First-principles data

MACE-MPA-0 (machine-learned potential) predicts that In5GaP2As4 [P4mm] (1.5 GPa) has a mean atomic volume of 21.7 Å3/atom.
SevenNet-l3i5 (machine-learned potential) gives beta-TeO3 a mean atomic volume of 12.1 Å3/atom. When it is measured, the volume is 11.27 Å³/atom (diffraction).
r²SCAN gives In7Te [Fm-3m] (+1.6% uniaxial strain along [111]) (remark: doubtful: the k-mesh, or the interpolation on it, may be too coarse) a mean atomic volume of 28.0 Å3/atom.
PET-OMat-S (machine-learned potential) gives Cu5NiSn2 [R3m] a mean atomic volume of 14.2 Å3/atom.
r²SCAN gives Na2TaBr6 [Fm-3m] a mean atomic volume of 30.6 Å3/atom.
r²SCAN gives Te3MoO12 [Pmmm] a mean atomic volume of 13.3 Å3/atom.
r²SCAN gives La2CuAu3Sn4 [P-4m2] (ε_biax = +1.6% in the (110) plane) a mean atomic volume of 24.2 Å3/atom.
r²SCAN gives Pd3Pt9Al4 [Amm2] a mean atomic volume of 14.7 Å3/atom.
OFR2 predicts that YAuOS [Cmme] has a mean atomic volume of 17.2 Å3/atom.
r2SCAN+SOC gives Al4InGaN2 [P-6m2] a mean atomic volume of 13.5 Å3/atom.
r²SCAN predicts that AuGaSe2 [P42/m] has a mean atomic volume of 30.8 Å3/atom.
r²SCAN predicts that Ga5AlAs2Sb4 [C2] has a mean atomic volume of 26.8 Å3/atom.
SCAN+rVV10 predicts that La2BiAs [P4/mmm] (at 2 GPa) has a mean atomic volume of 31.7 Å3/atom.
r²SCAN gives WRu2Al8 [C2/m] a mean atomic volume of 14.4 Å3/atom.
HSE gives Zr6C2N [P-31m] a mean atomic volume of 16.9 Å3/atom.
GGA-PBEsol gives BaCoO2H [P4/mmm] a mean atomic volume of 11.3 Å3/atom.
rVV10 predicts that MgZn2Cl6 [C2/m] (ε_biax = -1.5% in the (001) plane) has a mean atomic volume of 21.6 Å3/atom.
OFR2 gives ZnAuSb [P63mc] a mean atomic volume of 21.3 Å3/atom.
r²SCAN predicts that La7YO12 [Pm] (+0.8% biaxial strain in the (001) plane) has a mean atomic volume of 15.6 Å3/atom.
HSE gives GaAl3P2Sb2 [Amm2] (uniaxial strain ε = -1% along [001]) a mean atomic volume of 24.5 Å3/atom.
PET-OMAD-S+D3(BJ) (machine-learned potential) predicts that P [R-3m] (+2.4% uniaxial strain along [0001]) has a mean atomic volume of 19.6 Å3/atom. Experiment gives unstrained P (Cmce) a volume of 19.03 Å³/atom (293 K, diffraction).
r²SCAN gives MgCd3S4 [R-3m] a mean atomic volume of 19.7 Å3/atom.
BLYP predicts that PtF4 [I41md] (uniaxial strain ε = -0.75% along [110]) has a mean atomic volume of 14.0 Å3/atom. Measurements on unstrained PtF4 (Fdd2) find a volume of 12.71 Å³/atom (293 K, diffraction).
r²SCAN gives Sc6AsS4 [Cmcm] a mean atomic volume of 18.6 Å3/atom.
GGA-PBEsol predicts that Sc4CuO7 [C2/m] has a mean atomic volume of 10.8 Å3/atom.
GGA-PBEsol gives NiCuAl [Imma] (3 GPa) a mean atomic volume of 12.0 Å3/atom.
vdW-DF-cx gives SnGeSi4N8 [I-4] a mean atomic volume of 10.9 Å3/atom.
MACE-MPA-0 (machine-learned potential) gives Ag7Ga [Fmmm] a mean atomic volume of 17.8 Å3/atom.
PET-MAD-S 1.6 (machine-learned potential) gives Zn2CdHg4STe6 [Cm] a mean atomic volume of 31.7 Å3/atom.
PET-MAD-S 1.6 (machine-learned potential) predicts that Sc2InS [R-3m] (uniaxial strain ε = +3% along [1-100]) has a mean atomic volume of 21.2 Å3/atom.
PET-OMat-S (machine-learned potential) gives TiMo3W2PtAl [Pm] a mean atomic volume of 15.7 Å3/atom.
MACE-MPA-0 (machine-learned potential) gives PbGeSi3 [C2/m] a mean atomic volume of 24.4 Å3/atom.